Simulation summary

GW (G0W0 from PBE) run on MgGeTi2O6 [R3, rhombohedral] finished: calculated band gap = 2.80 eV
AM05 run on HfTiTe2Se2, two-dimensional structure finished: calculated band gap = 0.00 eV
r2SCAN run on rutile SnO2 [P42/mnm], (001) surface, 8.1 Å film finished: calculated band gap = 0.83 eV [observed: bulk SnO2 (rutile, P42/mnm): band gap = 3.7 eV]
PBE run on MgZn2O3, (010)-oriented film, ~15 Å thick ({110} of the parent cubic lattice) finished: calculated band gap = 1.58 eV
PBE+D3 run on lithium-intercalated graphite (LiC6), (10-10) slab, 3.7 Å thin film finished: calculated band gap = 0.00 eV [observed: bulk LiC6 (P6/mmm): band gap = 0 eV (a metal, no gap)]
LDA run on In, (001)-oriented film, ~9 Å thick finished: calculated band gap = 0.00 eV
revTPSS run on zincblende SiGe [F-43m, cubic] finished: calculated band gap = 0.51 eV [observed: Si0.5Ge0.5 (alloy, amorphous): optical gap = 1.43 eV (film, hydrogenated a-Si,Ge:H, about 50 at.% Ge, magnetron sputtered, Tauc plot)]
r2SCAN run on CsCl [Pm-3m, cubic] finished: calculated band gap = 5.78 eV [observed: band gap = 8.3 eV (CsCl type, mostly low-temperature values)]
HSE06@PBE run on CsHgSbSe2S [Cmc21] finished: calculated band gap = 1.65 eV
rev-vdW-DF2 run on SnSb2S2Te2 [R3m, rhombohedral], two-dimensional structure, N = 2 layers finished: calculated band gap = 0.17 eV
r2SCAN run on B3NP2 [Imm2], (100) surface, 9.0 Å film finished: calculated band gap = 1.39 eV
HSE06@PBE run on PbSnI6 [R3] finished: calculated band gap = 1.32 eV
HSEsol run on Sn3S2Se4 [Cm, monoclinic], two-dimensional structure, N = 2 layers finished: calculated band gap = 1.32 eV
HSE06@PBE run on Ga2AlP2As [P3m1, trigonal], (11-20) slab, 7.8 Å thin film finished: calculated band gap = 1.80 eV
HSE06 run on wurtzite SnC finished: calculated band gap = 1.83 eV
LAK run on BaS2 [Cmmm, orthorhombic] finished: calculated band gap = 1.86 eV [observed: BaS2 (C2/c): band gap = 2.7 eV (film, 295 K, optical transmission)]